{"formula": "KSbO3-type Bi3Ru3O11", "xc": "r²SCAN", "remark": "One compound that might be among its lowest competing phases, Bi15Ru16O55 (from the Materials Project, space group Cm, with 172 atoms in its primitive cell), went uncalculated, so the energy above the hull may be too low", "E_above_hull [meV per atom]": 0.0}
{"formula": "orthorhombic germanium monosulfide", "sg": "Imm2, No. 44", "xc": "r2SCAN+rVV10", "E_above_hull [meV per atom]": 80, "crystal binding energy relative to isolated atoms [eV atom⁻¹]": 3.79, "density [g/cm^3]": 3.64, "experimental value": "GeS (Pnma): cohesive energy = 715 kJ/mol (heats of formation); GeS (amorphous): density = 3.31 g/cm³"}
{"formula": "Ruddlesden–Popper potassium tetrafluoronickelate", "xc": "r2SCAN+U", "E_above_hull [meV per atom]": 0.0, "density [g/cm^3]": 3.37}
{"formula": "triclinic CuVO3F", "sg": "P-1, No. 2", "xc": "r²SCAN", "E_above_hull [meV per atom]": 0.0, "crystal binding energy relative to isolated atoms [eV atom⁻¹]": 5.05, "density [g/cm^3]": 4.61}